{"compound": "Mo₂SSe₃", "space_group": "#187", "system": "-0.75% (0001) biaxial strain", "method": "PET-MAD-S 1.6+D3(BJ) (machine-learned potential)", "volume [Å³ per atom]": 20}
{"compound": "high-temperature clinoenstatite (MgSiO₃)", "system": "+1.5% (001) biaxial strain", "observed": "unstrained MgSiO3 (Pbca): volume 10.41 Å³/atom (diffraction)", "method": "DFT-PBE", "volume [Å³ per atom]": 11}
{"compound": "Bi₂FeNiO₆", "space_group": "#146", "method": "SevenNet-l3i5 (machine-learned potential)", "volume [Å³ per atom]": 13}
{"compound": "Ge₂TiO₆", "space_group": "#139", "method": "MACE-MPA-0 (machine-learned potential)", "volume [Å³ per atom]": 9}
{"compound": "cubic SrSnO₃", "observed": "SrSnO3 (Pnma): volume 13.07 Å³/atom (diffraction)", "method": "DFT-PBEsol", "volume [Å³ per atom]": 14}
{"compound": "Hf₅CN₄", "space_group": "#139", "system": "[110] axis strained uniaxially by -4.5%", "method": "PET-OMat-S (machine-learned potential)", "volume [Å³ per atom]": 12}
{"compound": "Li₂H₆SeSO₁₀", "space_group": "#1", "system": "+1.6% (010) biaxial strain", "method": "DFT-PBEsol", "volume [Å³ per atom]": 10}
{"compound": "Ge₂BiIn₃Se₈", "space_group": "#21", "method": "DFT-PBE", "volume [Å³ per atom]": 26}
{"compound": "HfTi₂V₂N₅", "space_group": "#160", "system": "+1.6% (0001) biaxial strain", "method": "GFN1-xTB (tight binding)", "volume [Å³ per atom]": 9}
{"compound": "HfTiO4", "space_group": "P21/c", "method": "DFT-PBEsol", "volume [Å³ per atom]": 11}
{"compound": "SnGe", "space_group": "Fm-3m", "method": "PET-MAD-S 1.6 (machine-learned potential)", "volume [Å³ per atom]": 24}
{"compound": "GeSi3O8", "space_group": "P2/m", "system": "+2% biaxial strain in the (001) plane", "method": "DFT-PBEsol", "volume [Å³ per atom]": 8}
{"compound": "FeCo₆", "space_group": "#63", "method": "MEAM (force field)", "volume [Å³ per atom]": 12}
{"compound": "TiRuNi2Si8", "space_group": "Cmmm", "system": "at 12 GPa", "method": "DFT-PBEsol", "volume [Å³ per atom]": 13}
{"compound": "MgZnO₂", "space_group": "#156", "system": "P3m1 chemical order, 33% hetero-pairs", "method": "DFT-PBE", "volume [Å³ per atom]": 12}
{"compound": "GeBi₂Se₂Te₂", "space_group": "#44", "method": "DFT-PBEsol", "volume [Å³ per atom]": 30}